Simulation summary

crystal	symmetry	system	functional	result	measured
AlB2-type YB$_{2}$	No. 191	-	DFT (PBEsol)	elastic constant C$_{13}$ 86.38 GPa; elastic constant C$_{33}$ 350.8 GPa; elastic constant C$_{44}$ 172.2 GPa; Poisson's ratio (Voigt–Reuss–Hill average) 0.144; aggregate compressional wave velocity V$_{P}$ 8.658 km/s; transverse sound velocity v$_{t}$ of the polycrystalline aggregate 5.581 km/s	-
PdAuSnSb	No. 156	-	DFT (PBEsol)	elastic constant C$_{13}$ 74.79 GPa; elastic constant C$_{33}$ 188.1 GPa; elastic constant C$_{44}$ 33.65 GPa; orientationally averaged unscreened plasma frequency 6.468 eV; Drude plasma frequency for light polarized in the basal plane 6.894 eV; intraband plasma energy for polarisation parallel to the c axis 5.518 eV	-
Ru$_{3}$Ag	No. 123	-	DFT (PBEsol)	elastic constant C$_{13}$ 189.8 GPa; elastic constant C$_{33}$ 320.8 GPa; elastic constant C$_{44}$ 137.4 GPa; orientationally averaged unscreened plasma frequency 6.897 eV; Drude plasma frequency for light polarized in the basal plane 7.685 eV; intraband plasma energy for polarisation parallel to the c axis 4.960 eV	-
B$_{2}$PSb	No. 160	-3% uniaxial strain along [0001]	DFT (PBEsol)	elastic constant C$_{13}$ 57.74 GPa; elastic constant C$_{33}$ 350.5 GPa; elastic constant C$_{44}$ 104.9 GPa; strain energy per atom 13.29 meV/atom; uniaxial tensile stress (negative in compression) -9.774 GPa; Poisson's ratio (Voigt–Reuss–Hill average) 0.186	-
ε-TiH2	I4/mmm	at 12 GPa	DFT (PBEsol)	elastic constant C$_{13}$ 163.1 GPa; elastic constant C$_{33}$ 219.5 GPa; elastic constant C$_{44}$ 34.65 GPa; Poisson's ratio (Voigt–Reuss–Hill average) 0.407; aggregate compressional wave velocity V$_{P}$ 7.616 km/s; transverse sound velocity v$_{t}$ of the polycrystalline aggregate 3.009 km/s	-
ZrCO4	I41/amd	-	DFT (LDA)	elastic constant C$_{13}$ 173.2 GPa; elastic constant C$_{33}$ 612.3 GPa; elastic constant C$_{44}$ 134.2 GPa; Poisson's ratio (Voigt–Reuss–Hill average) 0.284; aggregate compressional wave velocity V$_{P}$ 8.856 km/s; transverse sound velocity v$_{t}$ of the polycrystalline aggregate 4.864 km/s	-
TaNbMo$_{2}$	No. 123	-	DFT (PBEsol)	elastic constant C$_{13}$ 151.8 GPa; elastic constant C$_{33}$ 415.2 GPa; elastic constant C$_{44}$ 68.60 GPa; orientationally averaged unscreened plasma frequency 8.110 eV; Drude plasma frequency for light polarized in the basal plane 8.119 eV; intraband plasma energy for polarisation parallel to the c axis 8.092 eV	-
ZnCS$_{3}$	No. 167	-	DFT (PBEsol)	elastic constant C$_{13}$ 40.52 GPa; elastic constant C$_{33}$ 78.13 GPa; elastic constant C$_{44}$ 19.21 GPa; Poisson's ratio (Voigt–Reuss–Hill average) 0.319; aggregate compressional wave velocity V$_{P}$ 5.445 km/s; transverse sound velocity v$_{t}$ of the polycrystalline aggregate 2.809 km/s	-
CuTaW$_{2}$	No. 99	-	DFT (r2SCAN)	elastic constant C$_{13}$ 184.2 GPa; elastic constant C$_{33}$ 354.1 GPa; elastic constant C$_{44}$ 110.0 GPa; orientationally averaged unscreened plasma frequency 3.579 eV; Drude plasma frequency for light polarized in the basal plane 3.521 eV; intraband plasma energy for polarisation parallel to the c axis 3.694 eV	-
NbCu$_{2}$Ir	No. 123	-	DFT (r2SCAN)	elastic constant C$_{13}$ 173.4 GPa; elastic constant C$_{33}$ 215.0 GPa; elastic constant C$_{44}$ 72.39 GPa; orientationally averaged unscreened plasma frequency 5.566 eV; Drude plasma frequency for light polarized in the basal plane 6.243 eV; intraband plasma energy for polarisation parallel to the c axis 3.872 eV	-
MgPbSe$_{2}$	No. 166	-	DFT (PBEsol)	elastic constant C$_{13}$ 43.99 GPa; elastic constant C$_{33}$ 96.67 GPa; elastic constant C$_{44}$ 39.99 GPa; Poisson's ratio (Voigt–Reuss–Hill average) 0.279; aggregate compressional wave velocity V$_{P}$ 3.879 km/s; transverse sound velocity v$_{t}$ of the polycrystalline aggregate 2.149 km/s	-
MgGeN$_{2}$	No. 166	+3% biaxial strain in the (0001) plane	DFT (PBEsol)	elastic constant C$_{13}$ 41.54 GPa; elastic constant C$_{33}$ 369.5 GPa; elastic constant C$_{44}$ 119.4 GPa; strain energy per atom 27.07 meV/atom; mean in-plane stress σ$_{∥}$ (positive = tensile) 14.40 GPa; Poisson's ratio (Voigt–Reuss–Hill average) 0.191	-
AgAl3	P-6m2	-	DFT (PBEsol)	elastic constant C$_{13}$ 70.82 GPa; elastic constant C$_{33}$ 138.7 GPa; elastic constant C$_{44}$ 32.82 GPa; Poisson's ratio (Voigt–Reuss–Hill average) 0.329; aggregate compressional wave velocity V$_{P}$ 5.403 km/s; transverse sound velocity v$_{t}$ of the polycrystalline aggregate 2.731 km/s	-
Ta$_{2}$RhCu	No. 139	-	DFT (PBEsol)	elastic constant C$_{13}$ 176.8 GPa; elastic constant C$_{33}$ 343.1 GPa; elastic constant C$_{44}$ 116.4 GPa; orientationally averaged unscreened plasma frequency 6.101 eV; Drude plasma frequency for light polarized in the basal plane 6.114 eV; intraband plasma energy for polarisation parallel to the c axis 6.075 eV	-
CaMg$_{2}$Sb$_{2}$	No. 164	-	DFT (PBEsol)	elastic constant C$_{13}$ 23.21 GPa; elastic constant C$_{33}$ 69.21 GPa; elastic constant C$_{44}$ 29.68 GPa; Poisson's ratio (Voigt–Reuss–Hill average) 0.235; aggregate compressional wave velocity V$_{P}$ 4.475 km/s; transverse sound velocity v$_{t}$ of the polycrystalline aggregate 2.633 km/s	longitudinal speed of sound 4.33 km/s (polycrystal), transverse speed of sound 2.716 km/s (polycrystal)
NiCuIn	No. 107	-	DFT (PBEsol)	elastic constant C$_{13}$ 129.8 GPa; elastic constant C$_{33}$ 175.6 GPa; elastic constant C$_{44}$ 69.51 GPa; orientationally averaged unscreened plasma frequency 6.871 eV; Drude plasma frequency for light polarized in the basal plane 6.639 eV; intraband plasma energy for polarisation parallel to the c axis 7.313 eV	-
RbO$_{2}$	No. 139	-	PBE+D3	elastic constant C$_{13}$ 4.00 GPa; elastic constant C$_{33}$ 51.22 GPa; elastic constant C$_{44}$ 2.52 GPa; Poisson's ratio (Voigt–Reuss–Hill average) 0.327	-
AlB2-type MoB$_{2}$	-	-	DFT (PBEsol)	elastic constant C$_{13}$ 235.8 GPa; elastic constant C$_{33}$ 427.5 GPa; elastic constant C$_{44}$ 164.3 GPa; orientationally averaged unscreened plasma frequency 8.375 eV; Drude plasma frequency for light polarized in the basal plane 8.004 eV; intraband plasma energy for polarisation parallel to the c axis 9.072 eV	-
stishovite (SiO$_{2}$)	No. 136	-	DFT (PBEsol)	elastic constant C$_{13}$ 186.6 GPa; elastic constant C$_{33}$ 715.5 GPa; elastic constant C$_{44}$ 239.4 GPa; Poisson's ratio (Voigt–Reuss–Hill average) 0.211; aggregate compressional wave velocity V$_{P}$ 11.63 km/s; transverse sound velocity v$_{t}$ of the polycrystalline aggregate 7.044 km/s	C13 192 GPa (single crystal, Brillouin scattering), C33 776 GPa (stishovite (rutile structure), 298 K), C44 252 GPa (stishovite (rutile structure), 298 K), Poisson's ratio 0.217 (stishovite), longitudinal speed of sound 11.92 km/s (stishovite, 300 K), transverse speed of sound 7.16 km/s (stishovite, 300 K)
BaGe$_{2}$	No. 164	-	DFT (PBEsol)	elastic constant C$_{13}$ 32.53 GPa; elastic constant C$_{33}$ 73.28 GPa; elastic constant C$_{44}$ 44.50 GPa; Poisson's ratio (Voigt–Reuss–Hill average) 0.242; aggregate compressional wave velocity V$_{P}$ 3.934 km/s; transverse sound velocity v$_{t}$ of the polycrystalline aggregate 2.296 km/s	-
YScGaN$_{3}$	No. 156	-	DFT (PBEsol)	elastic constant C$_{13}$ 100.4 GPa; elastic constant C$_{33}$ 378.4 GPa; elastic constant C$_{44}$ 79.95 GPa; Poisson's ratio (Voigt–Reuss–Hill average) 0.317; aggregate compressional wave velocity V$_{P}$ 7.193 km/s; transverse sound velocity v$_{t}$ of the polycrystalline aggregate 3.723 km/s	-
RuIrAgCu	No. 156	-	DFT (r2SCAN)	elastic constant C$_{13}$ 114.6 GPa; elastic constant C$_{33}$ 305.0 GPa; elastic constant C$_{44}$ 46.17 GPa; orientationally averaged unscreened plasma frequency 6.291 eV; Drude plasma frequency for light polarized in the basal plane 6.837 eV; intraband plasma energy for polarisation parallel to the c axis 5.025 eV	-
YAlN$_{2}$	No. 156	-	DFT (PBEsol)	elastic constant C$_{13}$ 113.5 GPa; elastic constant C$_{33}$ 205.5 GPa; elastic constant C$_{44}$ 35.03 GPa; Poisson's ratio (Voigt–Reuss–Hill average) 0.360; aggregate compressional wave velocity V$_{P}$ 6.788 km/s; transverse sound velocity v$_{t}$ of the polycrystalline aggregate 3.179 km/s	-
NiCuAl$_{2}$	No. 123	-	DFT (r2SCAN)	elastic constant C$_{13}$ 133.8 GPa; elastic constant C$_{33}$ 192.0 GPa; elastic constant C$_{44}$ 125.7 GPa; orientationally averaged unscreened plasma frequency 6.651 eV; Drude plasma frequency for light polarized in the basal plane 6.919 eV; intraband plasma energy for polarisation parallel to the c axis 6.081 eV	-
AlB$_{2}$N$_{2}$P	No. 119	+2.4% biaxial strain in the (001) plane	DFT (PBEsol)	elastic constant C$_{13}$ 123.5 GPa; elastic constant C$_{33}$ 347.4 GPa; elastic constant C$_{44}$ 180.1 GPa; strain energy per atom 12.96 meV/atom; mean in-plane stress σ$_{∥}$ (positive = tensile) 9.069 GPa; Poisson's ratio (Voigt–Reuss–Hill average) 0.182	-
TiRhAl$_{2}$	No. 156	-	DFT (PBEsol)	elastic constant C$_{13}$ 100.7 GPa; elastic constant C$_{33}$ 251.3 GPa; elastic constant C$_{44}$ 64.39 GPa; orientationally averaged unscreened plasma frequency 3.709 eV; Drude plasma frequency for light polarized in the basal plane 3.938 eV; intraband plasma energy for polarisation parallel to the c axis 3.203 eV	-
ω-Ti	-	-	DFT (PBEsol)	elastic constant C$_{13}$ 58.30 GPa; elastic constant C$_{33}$ 259.8 GPa; elastic constant C$_{44}$ 56.30 GPa; orientationally averaged unscreened plasma frequency 3.296 eV; Drude plasma frequency for light polarized in the basal plane 3.281 eV; intraband plasma energy for polarisation parallel to the c axis 3.325 eV	C13 60.8 GPa (300 K, measured polycrystal stiffness), C33 228.4 GPa (300 K, measured polycrystal stiffness), C44 70.5 GPa (300 K, measured polycrystal stiffness); Ti (P63/mmc): plasma energy 2.52 eV (Drude fit by eye to infrared optical constants)
GaBAsSb	No. 160	-	DFT (PBEsol)	elastic constant C$_{13}$ 33.62 GPa; elastic constant C$_{33}$ 192.2 GPa; elastic constant C$_{44}$ 48.89 GPa; Poisson's ratio (Voigt–Reuss–Hill average) 0.216; empirically estimated Vickers hardness 8.800 GPa; aggregate compressional wave velocity V$_{P}$ 5.320 km/s	-
HfTiGe2	P4/mmm	-	DFT (PBEsol)	elastic constant C$_{13}$ 37.27 GPa; elastic constant C$_{33}$ 286.1 GPa; elastic constant C$_{44}$ 14.46 GPa; orientationally averaged unscreened plasma frequency 2.477 eV; Drude plasma frequency for light polarized in the basal plane 2.483 eV; intraband plasma energy for polarisation parallel to the c axis 2.466 eV	-
HfZrCN	P4/mmm	-	DFT (r2SCAN)	elastic constant C$_{13}$ 109.2 GPa; elastic constant C$_{33}$ 564.9 GPa; elastic constant C$_{44}$ 182.7 GPa; orientationally averaged unscreened plasma frequency 6.358 eV; Drude plasma frequency for light polarized in the basal plane 6.216 eV; intraband plasma energy for polarisation parallel to the c axis 6.633 eV	-
TiMo$_{3}$	No. 123	-	DFT (PBEsol)	elastic constant C$_{13}$ 157.1 GPa; elastic constant C$_{33}$ 396.6 GPa; elastic constant C$_{44}$ 63.50 GPa; orientationally averaged unscreened plasma frequency 7.631 eV; Drude plasma frequency for light polarized in the basal plane 7.570 eV; intraband plasma energy for polarisation parallel to the c axis 7.753 eV	-
D022 NbNi$_{3}$	-	-	DFT (PBEsol)	elastic constant C$_{13}$ 178.2 GPa; elastic constant C$_{33}$ 339.9 GPa; elastic constant C$_{44}$ 126.8 GPa; Poisson's ratio (Voigt–Reuss–Hill average) 0.313; aggregate compressional wave velocity V$_{P}$ 6.250 km/s; transverse sound velocity v$_{t}$ of the polycrystalline aggregate 3.264 km/s	-